According to PBEsol, La$_{3}$N$_{3}$O$_{4}$Ti$_{2}$ (#119) (-4.5% equibiaxial strain in (001)) has a unit cell dimension a of 3.729 Å, a c lattice constant of 21.55 Å, a density of 6.857 g cm⁻³, a mean nearest-neighbour distance of 2.119 Å, a minimum distance from La to its nearest neighbors of 2.384 Å and a longest center-to-vertex distance in the La coordination polyhedron of 2.954 Å.

At the r2SCAN level, bcc molybdenum shows a unit cell dimension a of 3.153 Å, a density of 10.16 g cm⁻³, a mean nearest-neighbour distance of 2.731 Å, a minimum distance from Mo to its nearest neighbors of 2.731 Å and a longest center-to-vertex distance in the Mo coordination polyhedron of 2.731 Å. Experiment gives it a = 3.15 Å and a density of 10.2 g/cm³ (bc cubic, 293 K).

At the PBE level, a sheet of Bi2Te2S shows a unit cell dimension a of 4.283 Å, a mean nearest-neighbour distance of 3.040 Å and a vertical height h between the lowest and highest atoms of 7.084 Å.

According to PBEsol, the sodium lithium sulfide NaLiS$_{2}$ (#194) (-1.5% equibiaxial strain in (0001)) has a unit cell dimension a of 4.071 Å, a c lattice constant of 10.41 Å, a density of 2.091 g cm⁻³, a mean nearest-neighbour distance of 2.409 Å, a minimum distance from Li to its nearest neighbors of 2.579 Å and a longest center-to-vertex distance in the Li coordination polyhedron of 2.579 Å.

According to PBE, marcasite-type OsP2 (Pnnm) has a unit cell dimension a of 5.129 Å, a b-axis lattice constant of 5.937 Å, a c lattice constant of 2.948 Å, a density of 9.330 g cm⁻³, a mean nearest-neighbour distance of 2.289 Å and a minimum distance from Os to its nearest neighbors of 2.361 Å. Experiment gives it a = 5.084, b = 5.874, c = 2.904 Å (single crystal, 120 K, single-crystal X-ray diffraction, on the paper's own axes) and a density of 9.47 g/cm³ (orthorhombic).

According to PBEsol, intermetallic Mg$_{10}$ZnPb (#189) (-0.75% equibiaxial strain in (0001)) has a unit cell dimension a of 5.454 Å, a c lattice constant of 10.19 Å, a density of 3.263 g cm⁻³, a mean nearest-neighbour distance of 3.064 Å, a minimum distance from Zn to its nearest neighbors of 3.030 Å and a longest center-to-vertex distance in the Zn coordination polyhedron of 3.149 Å.

At the PBEsol level, intermetallic Pt$_{2}$NiCu$_{3}$ (#8) (-1% equibiaxial strain in (001)) shows a unit cell dimension a of 13.13 Å, a b-axis lattice constant of 2.640 Å, a c lattice constant of 4.462 Å, a density of 14.32 g cm⁻³, a mean nearest-neighbour distance of 2.520 Å and a minimum distance from Ni to its nearest neighbors of 2.497 Å.

At the PBE level, PdSe2 (Pa-3) shows a unit cell dimension a of 6.268 Å, a density of 7.129 g cm⁻³ and a mean nearest-neighbour distance of 2.500 Å. Experiment gives PdSe2 (distorted pyrite-type orthorhombic, Pbca) a density of 6.77 g/cm³.

At the PBEsol level, TaRuO4 (P21/c) (+2.4% uniaxial strain along [001]) shows a unit cell dimension a of 4.894 Å, a b-axis lattice constant of 4.885 Å, a c lattice constant of 5.083 Å, a density of 9.457 g cm⁻³, a mean nearest-neighbour distance of 2.013 Å and a minimum distance from Ta to its nearest neighbors of 2.014 Å.

According to PBE, the manganese nickel carbide Mn$_{6}$Ni$_{6}$C (#227) has a unit cell dimension a of 10.65 Å.

According to PBE+D3(BJ), the molybdenum niobium sulfide MoNbS$_{4}$ (#187) (+2.4% equibiaxial strain in (0001)) has a unit cell dimension a of 3.304 Å, a c lattice constant of 11.90 Å, a density of 4.680 g cm⁻³, a mean nearest-neighbour distance of 2.452 Å, a minimum distance from S to its nearest neighbors of 2.435 Å and a longest center-to-vertex distance in the S coordination polyhedron of 2.468 Å.

According to PBE, SmNi10Si2 (P4/nmm) has a unit cell dimension a of 8.201 Å and a c lattice constant of 4.677 Å.

At the PBE level, AsIn$_{3}$Sb$_{2}$ (#44) shows a unit cell dimension a of 4.598 Å, a b-axis lattice constant of 13.77 Å, a c lattice constant of 6.465 Å, a density of 5.379 g cm⁻³, a mean nearest-neighbour distance of 2.749 Å and a minimum distance from In to its nearest neighbors of 2.684 Å.

According to PBE, 4H-SiC (P63mc) (at 5 GPa) has a unit cell dimension a of 3.071 Å, a c lattice constant of 10.05 Å, a density of 3.244 g cm⁻³, a mean nearest-neighbour distance of 1.880 Å, a minimum distance from Si to its nearest neighbors of 1.879 Å and a longest center-to-vertex distance in the Si coordination polyhedron of 1.890 Å. When SiC (4H, P63mc) at ambient pressure is measured, a = 3.073, c = 10.053 Å (300 K, X-ray diffraction) and the density is 3.21 g/cm³.

At the PBE level, the hafnium zirconium titanium nitride Hf$_{2}$ZrTi$_{2}$N$_{5}$ (#8) (-1.2% equibiaxial strain in (010)) shows a unit cell dimension a of 9.826 Å, a b-axis lattice constant of 4.480 Å, a c lattice constant of 6.954 Å, a density of 9.406 g cm⁻³, a mean nearest-neighbour distance of 2.163 Å and a minimum distance from N to its nearest neighbors of 2.134 Å.

According to PBE, the barium hafnium zirconium oxide Ba$_{2}$HfZrO$_{6}$ (#123) has a unit cell dimension a of 4.216 Å, a c lattice constant of 8.434 Å, a density of 7.091 g cm⁻³ and a mean nearest-neighbour distance of 2.280 Å.

At the PBE level, CoAl (C2/m) (-2% biaxial strain in the (010) plane) shows a unit cell dimension a of 8.305 Å, a b-axis lattice constant of 3.917 Å, a c lattice constant of 4.856 Å, a density of 6.025 g cm⁻³, a mean nearest-neighbour distance of 2.417 Å and a minimum distance from Co to its nearest neighbors of 2.413 Å. Experiment gives unstrained CoAl (Pm-3m) a density of 6.1 g/cm³.

At the PBE+U level, Lu3Sb3V2O14 (C2) shows a unit cell dimension a of 12.30 Å, a b-axis lattice constant of 7.332 Å, a c lattice constant of 7.189 Å and a conventional-cell β of 123.2 °.

At the PBE level, Cs2Sn2Br3I3 (Pmmm) (+0.75% biaxial strain in the (001) plane) shows a unit cell dimension a of 5.931 Å, a b-axis lattice constant of 6.193 Å, a c lattice constant of 12.62 Å, a density of 4.026 g cm⁻³, a mean nearest-neighbour distance of 3.279 Å and a minimum distance from Cs to its nearest neighbors of 4.229 Å.

At the r2SCAN+D3(BJ) level, In2TeP (Imma) (at 6 GPa) shows a unit cell dimension a of 6.809 Å, a b-axis lattice constant of 6.971 Å, a c lattice constant of 7.898 Å, a density of 6.878 g cm⁻³, a mean nearest-neighbour distance of 2.720 Å and a minimum distance from P to its nearest neighbors of 2.660 Å.

At the PBE level, the copper manganese oxide CuMnO$_{2}$ (#123) (at 3 GPa) shows a unit cell dimension a of 2.909 Å, a c lattice constant of 4.821 Å, a density of 6.127 g cm⁻³, a mean nearest-neighbour distance of 2.057 Å, a minimum distance from Cu to its nearest neighbors of 2.057 Å and a longest center-to-vertex distance in the Cu coordination polyhedron of 2.057 Å. Experiment gives CuMnO2 (crednerite, C2/m) at ambient pressure a density of 5.34 g/cm³.

At the PBEsol level, Fe2PtPd3Ni2 (Amm2) (+1.2% uniaxial strain along [010]) shows a unit cell dimension a of 3.643 Å, a b-axis lattice constant of 7.622 Å, a c lattice constant of 7.519 Å, a density of 11.83 g cm⁻³, a mean nearest-neighbour distance of 2.575 Å and a minimum distance from Pd to its nearest neighbors of 2.580 Å.

At the PBE level, the copper indium gallium oxide Cu$_{2}$InGaO$_{4}$ (#164) shows a unit cell dimension a of 3.186 Å, a c lattice constant of 11.64 Å, a density of 6.092 g cm⁻³, a mean nearest-neighbour distance of 1.922 Å, a minimum distance from O to its nearest neighbors of 1.855 Å and a longest center-to-vertex distance in the O coordination polyhedron of 2.075 Å.

At the PBEsol level, B27 titanium monosilicide (+0.8% [001] uniaxial strain) shows a unit cell dimension a of 6.441 Å, a b-axis lattice constant of 3.616 Å, a c lattice constant of 5.004 Å, a density of 4.328 g cm⁻³, a mean nearest-neighbour distance of 2.475 Å and a minimum distance from Ti to its nearest neighbors of 2.557 Å. As measured, TiSi (Pnma) has a = 6.55, b = 3.64, c = 4.99 Å (published cell of synthetic TiSi, on the paper's own axes). As measured, unstrained TiSi (Pnma) has a density of 4.21 g/cm³ (X-ray).

According to PBEsol, HfO$_{8}$Si$_{2}$Zr (#82) has a unit cell dimension a of 4.726 Å, a c lattice constant of 10.41 Å, a density of 6.481 g cm⁻³ and a mean nearest-neighbour distance of 1.739 Å.

At the LDA level, the ruthenium platinum nickel germanide RuPtNi$_{2}$Ge$_{4}$ (#6) (+0.75% equibiaxial strain in (010)) shows a unit cell dimension a of 5.634 Å, a b-axis lattice constant of 3.215 Å, a c lattice constant of 6.164 Å, a density of 10.47 g cm⁻³, a mean nearest-neighbour distance of 2.374 Å and a minimum distance from Pt to its nearest neighbors of 2.437 Å.

According to PBE+D3(BJ), ZrSnS3Se (P3m1) (+1.5% uniaxial strain along [1-100]) has a unit cell dimension a of 3.718 Å, a c lattice constant of 11.59 Å, a density of 4.652 g cm⁻³, a mean nearest-neighbour distance of 2.591 Å, a minimum distance from S to its nearest neighbors of 2.551 Å and a longest center-to-vertex distance in the S coordination polyhedron of 2.607 Å.

According to PBE+U, RbAgFeO2 (Cccm) has a unit cell dimension a of 9.881 Å, a b-axis lattice constant of 11.70 Å and a c lattice constant of 6.199 Å.

At the PBEsol level, Al$_{2}$Ga$_{4}$InN$_{8}$Y (#6) (+2.4% [100] uniaxial strain) shows a unit cell dimension a of 5.837 Å, a b-axis lattice constant of 3.247 Å, a c lattice constant of 10.54 Å, a density of 5.393 g cm⁻³, a mean nearest-neighbour distance of 1.951 Å and a minimum distance from Y to its nearest neighbors of 2.126 Å.

According to PBEsol, the hafnium titanium silicide HfTi$_{3}$Si$_{8}$ (#38) has a unit cell dimension a of 7.160 Å, a b-axis lattice constant of 3.562 Å, a c lattice constant of 13.65 Å, a density of 5.217 g cm⁻³, a mean nearest-neighbour distance of 2.501 Å and a minimum distance from Si to its nearest neighbors of 2.379 Å.

According to PBEsol, Al2S3 (Cc) (-1.5% biaxial strain in the (001) plane) has a unit cell dimension a of 10.99 Å, a b-axis lattice constant of 6.310 Å, a c lattice constant of 6.978 Å, a density of 2.406 g cm⁻³, a mean nearest-neighbour distance of 2.221 Å and a minimum distance from S to its nearest neighbors of 2.177 Å. As measured, unstrained Al2S3 (wurtzite, P63mc) has a density of 2.55 g/cm³.

According to PBE+D3(BJ), S$_{3}$SnTeZr (#156) (-1.5% equibiaxial strain in (0001)) has a unit cell dimension a of 3.664 Å, a c lattice constant of 24.42 Å, a density of 5.074 g cm⁻³, a mean nearest-neighbour distance of 2.625 Å, a minimum distance from Te to its nearest neighbors of 2.909 Å and a longest center-to-vertex distance in the Te coordination polyhedron of 2.940 Å.